DFT results

tetragonal YMn2P2 (I4/mmm) / PBEsol / density of states within about 0.2 eV of the Fermi level: 0.770 states/eV per atom / spin polarisation near the Fermi level: -34.47 % / largest spin moment on one atom: 0.732 μB / magnetocrystalline anisotropy (positive for an easy axis): 0.002 meV/atom / magnetocrystalline anisotropy per volume (positive for an easy axis): 0.022 MJ/m³ / orbital moment of the most magnetic element: 0.005 μB
triclinic Ni12AlAgCu2 (P-1) / HSE06 / net magnetic moment: 0.58 μB/atom
tetragonal Ag2CoI4 (P-42m), spin spiral, turn angle 120° / rVV10 / mean distance to the nearest neighbour: 2.721 Å
PbHfO3 (P21/m), on the lattice of PbTiO3 / PBEsol / theoretical band gap: 2.28 eV; vs lab value: unstrained PbHfO3 (perovskite, Pbam): band gap = 3.4 eV (optical measurement)